DFT results

r2SCAN gives Si: the Si(001) surface with 1 P and 2 H added, and 2 Si removed, structure 6c5f7c an energy relative to the starting structure of 0.01 eV.

VASP (PBE, rigid bands) predicts that CN|Si3|H with 10×10¹² electrons per cm² has an electric-field-induced band gap shift of 2 meV, a V$_{G}$ of -2.48 V and a capacitance equivalent thickness of 1.80 nm.

r2SCAN+rVV10 gives LaPt$_{4}$B (P6/mmm, #191) a density of 15.57 g/cm³, a decomposition energy ΔE$_{d}$ (compound minus competing phases) of -6 meV atom⁻¹, an atomisation energy per atom of 6.71 eV atom⁻¹ and a total DOS at the Fermi energy of 0.28 per eV per atom.

r2SCAN predicts that Y$_{3}$O$_{4}$I (Cmcm, #63) has a total magnetic moment per atom of 0.00 μB/atom.

PBEsol interface line-up with HSE06 oxide band edges predicts that MoC on 2.9 nm HfO2 and 0.4 nm SiO2, cap plane with 1 Al, contact plane with 2 Ir has a metal gate EWF of 4.41 eV.

r2SCAN+rVV10 predicts that KBaP$_{7}$ (P2$_{1}$/m, #11) has an enthalpy of formation of -0.54 eV atom⁻¹.

r2SCAN predicts that the (100) face of diplatinum silicide (Pt$_{2}$Si) (Pnma, #62) has a surface formation energy of 1.37 J/m^2.

VASP (PBEsol) predicts that GaAs doped to 10^20 cm⁻³ with beryllium, grown at 900 °C in 10^−1 bar of hydrogen with the anion chemical potential a fraction 0.7 of the way from the anion-poor to the anion-rich limit, and subsequently annealed at 400 °C has a log10 p (cm^-3) of 20.00, an acceptor ionisation energy of 0.0202 eV and a chemical-potential supersaturation of -0.573 eV.

PBE predicts that ThReSi (P4/nmm, #129) has a mean atomic volume of 21.0 Å^3/atom.

r2SCAN predicts that an interstitial H atom (H$_{\mathrm{i}}$) in Y$_{2}$ScNi$_{2}$ (R$\bar{3}$, #148) has a binding energy for single-H insertion of 0.98 eV, a volume occupied by a single inserted H atom of -2.3 Å³ and a change in total magnetization of the cell upon insertion of one H atom of 0.00 μ_B.

r2SCAN gives lithium magnesium borate (LiMgBO$_{3}$) (C2/c, #15) an enthalpy of formation of -2.71 eV atom⁻¹.

r2SCAN predicts that the (112) face of Ba$_{2}$Pd$_{2}$In (Immm, #71) has a work function of 2.62 eV.

VASP (PBEsol with hybrid band edges) gives ZnTe–CdTe alloy (10% CdTe) doped with P to 10^17.9 cm⁻³ and grown at 1000 °C at anion share 0.1 a log10 p (cm^-3) of 17.77, a log₁₀ of the charge carried by compensating defects in e per cm³ of 16.13 and a chemical-potential supersaturation of -0.770 eV.

HSE06 defect energies with mass action predicts that WS2 with 27% WSe2, doped with 10^20.7 cm⁻³ Nb, grown at 1100 °C with anion share 0.7 has a log10 p (cm^-3) of 20.70, a log₁₀ solid solubility (cm⁻³) of 20.73 and a chemical-potential supersaturation of -0.0188 eV.

r2SCAN+rVV10 predicts that RbKCuP (Pbcm, #57) has a mean atomic volume of 26.9 Å^3/atom.

evGW0 gives NaScO$_{2}$ (P6$_{3}$/mmc, #194) a calculated E$_{gap}$ of 7.25 eV.

r2SCAN+rVV10 gives the (110) face of KBePS$_{4}$ (I$\bar{4}$, #82) (remark: perhaps lowered by a distortion) a surface formation energy of 0.30 J/m^2.

r2SCAN predicts that CaPtH4 (I4/mcm) has a mean atomic volume of 10.7 Å^3/atom.

r2SCAN+rVV10 predicts that LiPdIn$_{2}$ (Fm$\bar{3}$m, #225) has a total magnetic moment per atom of 0.00 μB/atom.

HSE (32% exact exchange) defect energies with charge neutrality gives 86%-Al AlGaN with Si doping of 10^17.6/cm³ at a growth temperature of 1300 °C and a relative chemical potential Δμ(N) of −1.1 eV a log₁₀(n/cm⁻³) of 17.32, a log10 of the fixed negative charge density in cm⁻³ of 16.86 and a donor supersaturation of -0.0955 eV.

r2SCAN gives RbNi$_{2}$As$_{2}$ (I4/mmm, #139) a total magnetic moment per atom of 0.00 μB/atom.

r2SCAN gives BeSiAs$_{2}$ (Pmc2$_{1}$, #26) a mean atomic volume of 18.9 Å^3/atom.

In the lab, Ni3Al (Pm-3m) shows an ordered moment of 0.075 μB (cubic Cu3Au type (L1_2), for Ni, magnetisation) and a saturation moment per atom of 0.0575 μB (L12). r2SCAN gives L12 trinickel aluminide a maximum on-site magnetic moment of 0.36 μ_B, a saturation magnetisation μ_0M_s of 0.24 T, an absolute value of the spin polarization at E$_{F}$ of 60 % and a lowest energy among non-FM spin configurations, referenced to FM of 27 meV per magnetic atom.

r2SCAN+rVV10 gives TiNiAs (F$\bar{4}$3m, #216) a total magnetic moment per atom of 0.00 μB/atom.

r2SCAN predicts that Y2NiIr (Fm-3m) has a calculated E$_{gap}$ of 0.00 eV.

Our DFT code (r2SCAN) predicts that the (110) InP substrate covered with 2 atomic planes of MgS followed by Pd has an n-type barrier height φ$_{Bn}$ of 1.02 eV.

LDA gives LiSrPd4 (Cmmm) a compression modulus of 92 GPa.

When ErIr3B2 (C2/m) is measured, the volume is 13.11 Å³/atom (diffraction). r2SCAN predicts that ErIr3B2 (P6/mmm) has a mean atomic volume of 13.2 Å^3/atom.

VASP (RPBE) gives the Pt(111) surface under +2% strain at 250 °C and 100 Pa (remark: counted from water less hydrogen) an energy of adsorbed oxygen of 1.14 eV.

r2SCAN gives Pb$_{8}$Zn$_{3}$F$_{22}$ (P$\bar{1}$, #2) a calculated E$_{g}$^dir of 4.74 eV.

r2SCAN+rVV10 predicts that LaIr$_{3}$Si$_{2}$ (P6/mmm, #191) has a calculated E$_{gap}$ of 0.00 eV.

Quantum ESPRESSO (PBE) gives BP (3C polytype, 20 µm layer, dopant conc. 5E+15 cm⁻³) a V$_{BR}$ of 249 V, a peak breakdown field of 0.692 MV/cm, a field giving 10⁴ impact ionizations per electron per centimeter of 0.762 MV/cm and an electron drift velocity v$_{n}$ at electrical breakdown of 1.32 10⁷ cm/s.